Computed values

Crystal & Space group & System & Method & Remark & Result & observed \\
\hline
δ′-Ti$_{2}$N & I4$_{1}$/amd & +2% biaxial strain parallel to (001) & DFT (LDA) & - & volume 12.4 Å³/atom & unstrained Ti2N (I41/amd): volume 12.58 Å³/atom (diffraction) \\
ZrHfGeS$_{6}$ & P3m1 & at the lattice parameters of ZrTiGeS$_{6}$ & DFT-HSE06 & - & theoretical smallest direct gap 1.961 eV & - \\
Cu$_{2}$In & R3m & at the lattice parameters of Ag$_{2}$In & DFT-PBEsol & doubtful & mean Fermi velocity 8.987 10⁵ m/s & - \\
Ir$_{6}$Al$_{2}$B & Fm$\bar{3}$m & - & DFT-r2SCAN & - & volume 13.5 Å³/atom & - \\
KBr3 & P-1 & - & DFT-r2SCAN & - & volume 38.3 Å³/atom & - \\
ScAg5Si & P4/mmm & - & HISS & - & theoretical band gap 0.00 eV & - \\
TiNbMoRu & F-43m & - & AM05 & - & volume 15.2 Å³/atom & - \\
Mg2Al2S3Te2 & P-3m1 & at 3 GPa & HSE06+D3 & - & lattice constant a 3.860 Å; lattice constant c 15.53 Å; density 3.762 g/cm³; mean distance to the nearest neighbour 2.391 Å; shortest distance from Te to its first shell of neighbours 2.588 Å; longest distance from Te to its first shell of neighbours 2.588 Å & - \\
Zr2Zn2GaSn & P-6m2 & - & DFT-HSE06 & - & bulk modulus 112 GPa & - \\
GaAl$_{2}$NP$_{2}$ & Imm2 & P = 3 GPa & DFT-r2SCAN & - & longest distance from Al to its first shell of neighbours 1.872 Å; change in volume -2.551 % & - \\
BaInSiH & P3m1 & - & mTASK & - & mean electron mass 0.28 m_e & - \\
MgZn3O2S2 & C2 & - & DFT-HSE06 & - & density 4.195 g/cm³; mean distance to the nearest neighbour 2.075 Å; lattice constant a 11.04 Å; lattice constant b 5.024 Å; lattice constant c 5.052 Å; β of the conventional cell 116.6 ° & - \\